First-principles data

At the r2SCAN level, Ta2Si (I4/mcm) shows an ab-plane electron-phonon resistivity at 300 K of 42.53 uOhm cm, a ρ_c (phonon-limited, 300 K) of 26.66 uOhm cm, an electron-phonon coupling strength λ of 0.396 and an electron mean free path at 300 K of 5.233 nm. In experiments on it, the resistivity is 124 μΩ cm (293 K).

According to PBEsol, TiAl (P-3m1) (periodic 2/2 multilayer) has an ab-plane electron-phonon resistivity at 300 K of 34.31 uOhm cm, a ρ_c (phonon-limited, 300 K) of 105.5 uOhm cm, an electron-phonon coupling strength λ of 0.664 and an electron mean free path at 300 K of 2.971 nm. When TiAl (P4/mmm) is measured, the resistivity is 31 μΩ cm (295 K). When TiAl (phase not stated) is measured, the resistivity is 48.5 μΩ cm (fused sample).

According to PBEsol, AlAg (R-3m) has an ab-plane electron-phonon resistivity at 300 K of 6.669 uOhm cm, a ρ_c (phonon-limited, 300 K) of 7.975 uOhm cm, an electron-phonon coupling strength λ of 0.399 and an electron mean free path at 300 K of 12.99 nm.

According to PBEsol, delta-Pd₂Al₃ has an ab-plane electron-phonon resistivity at 300 K of 5.763 uOhm cm, a ρ_c (phonon-limited, 300 K) of 7.839 uOhm cm, an electron-phonon coupling strength λ of 0.192 and an electron mean free path at 300 K of 24.39 nm.

According to PBEsol, ZrNbN₂ (P-6m2) has an ab-plane electron-phonon resistivity at 300 K of 31.94 uOhm cm, a ρ_c (phonon-limited, 300 K) of 15.50 uOhm cm, an electron-phonon coupling strength λ of 0.432 and an electron mean free path at 300 K of 6.134 nm.

At the r2SCAN level, beta-LiAl (Fd-3m) (ε_biax = +2% in the (001) plane, all other strains zero) shows an ab-plane electron-phonon resistivity at 300 K of 35.89 uOhm cm, a ρ_c (phonon-limited, 300 K) of 46.07 uOhm cm, an electron-phonon coupling strength λ of 0.236 and an electron mean free path at 300 K of 14.97 nm. Measurements on unstrained LiAl (Fd-3m) find a resistivity of 27 μΩ cm (295 K). Measurements on unstrained LiAl (NaTl type, Fd-3m) find a resistivity of 10 μΩ cm (approximate value).

At the PBEsol level, BV2 (P-3m1) (on the lattice of CV2) shows an ab-plane electron-phonon resistivity at 300 K of 17.29 uOhm cm, a ρ_c (phonon-limited, 300 K) of 38.19 uOhm cm, an electron-phonon coupling strength λ of 0.466 and an electron mean free path at 300 K of 4.227 nm.

At the r2SCAN level, gamma-VH₂ (Fm-3m) (-0.5% equibiaxial strain in (001)) shows an ab-plane electron-phonon resistivity at 300 K of 14.36 uOhm cm, a ρ_c (phonon-limited, 300 K) of 13.54 uOhm cm, an electron-phonon coupling strength λ of 0.353 and an electron mean free path at 300 K of 5.140 nm.

At the PBEsol level, L10 TiGa shows an ab-plane electron-phonon resistivity at 300 K of 12.79 uOhm cm, a ρ_c (phonon-limited, 300 K) of 28.59 uOhm cm, an electron-phonon coupling strength λ of 0.351 and an electron mean free path at 300 K of 6.604 nm.

At the PBEsol level, YNi₂B₂C (I4/mmm) shows an ab-plane electron-phonon resistivity at 300 K of 26.27 uOhm cm, a ρ_c (phonon-limited, 300 K) of 37.50 uOhm cm, an electron-phonon coupling strength λ of 0.586 and an electron mean free path at 300 K of 4.278 nm. Measurements on YNi2B2C (I4/mmm) find a resistivity of 50 μΩ cm (polycrystal, 300 K, four-probe) and a resistivity of 36 μΩ cm (single crystal, 300 K).

According to PBEsol, Ga2PSb (R-3m) has an ab-plane electron-phonon resistivity at 300 K of 21.59 uOhm cm, a ρ_c (phonon-limited, 300 K) of 25.19 uOhm cm, an electron-phonon coupling strength λ of 1.257 and an electron mean free path at 300 K of 4.577 nm.

At the r2SCAN level, 211 MAX phase Nb₂AlC shows an ab-plane electron-phonon resistivity at 300 K of 11.85 uOhm cm, a ρ_c (phonon-limited, 300 K) of 60.12 uOhm cm, an electron-phonon coupling strength λ of 0.345 and an electron mean free path at 300 K of 8.999 nm. Experimentally, Nb2AlC (P63/mmc) has a resistivity of 29.4 μΩ cm (ceramic) and a resistivity of 29 μΩ cm (300 K).

According to PBEsol, HfNbCN (I4₁md) (fixed TiNbCN cell) has an ab-plane electron-phonon resistivity at 300 K of 12.22 uOhm cm, a ρ_c (phonon-limited, 300 K) of 34.05 uOhm cm, an electron-phonon coupling strength λ of 0.617 and an electron mean free path at 300 K of 5.670 nm.

According to PBEsol, Zr₂HfC (P6₃/mmc) (fixed Zr₂RuC cell) has an ab-plane electron-phonon resistivity at 300 K of 17.15 uOhm cm, a ρ_c (phonon-limited, 300 K) of 17.18 uOhm cm, an electron-phonon coupling strength λ of 0.277 and an electron mean free path at 300 K of 10.12 nm.

At the PBEsol level, delta′-NbN (pressurized to 12 GPa) shows an ab-plane electron-phonon resistivity at 300 K of 13.48 uOhm cm, a ρ_c (phonon-limited, 300 K) of 11.15 uOhm cm, an electron-phonon coupling strength λ of 0.178 and an electron mean free path at 300 K of 17.32 nm. Experiment gives NbN (fcc, Fm-3m) at ambient pressure a resistivity of 78 μΩ cm. Experiment gives NbN (phase not stated) at ambient pressure a resistivity of 60 μΩ cm (300 K, nitrided powder) and an electron–phonon coupling constant of 0.95 (femtosecond pump-probe reflectivity).

According to PBEsol, Nb₂Hf₂C₃ (I4/mmm) (fixed Nb₂W₂C₃ cell) has an ab-plane electron-phonon resistivity at 300 K of 44.22 uOhm cm, a ρ_c (phonon-limited, 300 K) of 33.62 uOhm cm, an electron-phonon coupling strength λ of 0.778 and an electron mean free path at 300 K of 3.651 nm.

At the r2SCAN level, Ti₂InC MAX phase (pressurized to 10 GPa) shows an ab-plane electron-phonon resistivity at 300 K of 7.361 uOhm cm, a ρ_c (phonon-limited, 300 K) of 33.40 uOhm cm, an electron-phonon coupling strength λ of 0.127 and an electron mean free path at 300 K of 20.08 nm. Experimentally, Ti2InC (P63/mmc) at ambient pressure has a resistivity of 20 μΩ cm (300 K) and a resistivity of 20 μΩ cm (polycrystal, 295 K).

According to r2SCAN, rock-salt YS (Fm-3m) (+0.8% biaxial strain in the (001) plane) has an ab-plane electron-phonon resistivity at 300 K of 29.97 uOhm cm, a ρ_c (phonon-limited, 300 K) of 26.95 uOhm cm, an electron-phonon coupling strength λ of 0.811 and an electron mean free path at 300 K of 3.594 nm.

According to PBEsol, hcp Mg (pressurized to 8 GPa) has an ab-plane electron-phonon resistivity at 300 K of 2.984 uOhm cm, a ρ_c (phonon-limited, 300 K) of 2.649 uOhm cm, an electron-phonon coupling strength λ of 0.171 and an electron mean free path at 300 K of 35.29 nm. When Mg (P63/mmc) at ambient pressure is measured, the resistivity is 3.94 μΩ cm (single crystal, along c, 300 K) and the electron–phonon coupling constant is 0.35 (empirical, from tunnelling, Tc and specific heat). When Mg (hcp, P63/mmc) at ambient pressure is measured, the resistivity is 4.48 μΩ cm (in the basal plane, 298 K).

According to PBEsol, AgAl₃ (P-6m2) has an ab-plane electron-phonon resistivity at 300 K of 6.349 uOhm cm, a ρ_c (phonon-limited, 300 K) of 7.284 uOhm cm, an electron-phonon coupling strength λ of 0.491 and an electron mean free path at 300 K of 12.94 nm.

According to PBEsol, rock salt NbC (Fm-3m) (-1.6% equibiaxial strain in (001)) has an ab-plane electron-phonon resistivity at 300 K of 14.65 uOhm cm, a ρ_c (phonon-limited, 300 K) of 19.40 uOhm cm, an electron-phonon coupling strength λ of 0.769 and an electron mean free path at 300 K of 4.553 nm. Measurements on unstrained NbC (Fm-3m) find a resistivity of 19 μΩ cm and a resistivity of 51.1 μΩ cm (298 K). Measurements on unstrained NbC (rock salt, Fm-3m) find an electron–phonon coupling constant of 0.6 (powder, by McMillan's formula, specific heat and Tc with McMillan formula).

At the r2SCAN level, TiMoN₂ (P-6m2) (remark: doubtful) shows an ab-plane electron-phonon resistivity at 300 K of 33.27 uOhm cm, a ρ_c (phonon-limited, 300 K) of 95.98 uOhm cm, an electron-phonon coupling strength λ of 0.173 and an electron mean free path at 300 K of 8.251 nm.

According to PBEsol, Li₅Zn₂ (R-3m) has an ab-plane electron-phonon resistivity at 300 K of 20.66 uOhm cm, a ρ_c (phonon-limited, 300 K) of 16.34 uOhm cm, an electron-phonon coupling strength λ of 0.679 and an electron mean free path at 300 K of 5.417 nm.

According to PBEsol, TiMoN (I4₁md) (fixed WMoN cell) has an ab-plane electron-phonon resistivity at 300 K of 57.19 uOhm cm, a ρ_c (phonon-limited, 300 K) of 104.8 uOhm cm, an electron-phonon coupling strength λ of 0.671 and an electron mean free path at 300 K of 2.325 nm.